First-principles data

At the r²SCAN level, Sn4S6TeSe [P3m1] (remark: doubtful: it includes the strain energy of another functional's geometry) shows a mixing enthalpy with respect to P-3m1 Sn2S3Se and P-3m1 Sn2S3Te of 2.566 meV per atom. According to HSE12, HfZr2TiO8 [Imm2] has a calculated smallest direct gap of 4.867 eV. At the HISS level, L10 PdMn (remark: not the ground state) shows a min. optical phonon freq. at Γ (imag. as negative) of 188.1 cm-1. At the rev-vdW-DF2 level, AgBO2 [I-42d] shows a VRH shear modulus G of 82.24 GPa, an E_Hill of 217.0 GPa, a Poisson's ratio from the Hill-averaged bulk and shear moduli of 0.319, a longitudinal sound velocity vl (polycrystalline) of 6.783 km s⁻¹ and a polycrystalline shear wave velocity of 3.497 km s⁻¹. At the r2SCAN+D3(BJ) level, CrIrTe [Cmcm] (+2.4% shear strain between [010] and [001]) shows a mean density of states in a window of roughly ±0.2 eV centred on EF of 0.351 states/eV per atom, an E(ε) − E(0) of 1.126 meV per atom and a τ of 0.761 GPa. At the PBE0 level, chalcopyrite ZnGeAs2 shows a volume of 22.7 Å³ per atom. Experimentally, it has a volume of 22.40 Å³/atom (diffraction). At the ωB97X level, AlAgTe2 [P-4m2] shows a min. optical phonon freq. at Γ (imag. as negative) of 51.70 cm-1. At the rVV10 level, Pb2CdO2ICl [Cm] shows a formation energy of -1.26 eV per atom. According to r²SCAN, ZrHf2Mg2 [I4/mmm] (remark: without LO-TO splitting) has a highest optical phonon frequency at Γ of 258 cm-1. According to PET-MAD-S 1.6 (machine-learned potential), Li2K2SeTe [P4mm] has a compression modulus of 23 GPa. At the RPA@r2SCAN level, HgAs2 [P-3m1] (remark: doubtful: it includes the strain energy of another functional's geometry) shows a formation energy of 0.11 eV per atom. According to r²SCAN, CdCuAgSiSe4 [I-4] has a crystal density of 5.441 g/cc, a mean distance to the closest neighbouring atom of 2.404 angstrom, a unit-cell edge length a of 5.832 angstrom, a cell length c of 11.27 angstrom and a mean bond length between the Cd site and its 4 nearest neighbours of 2.688 angstrom.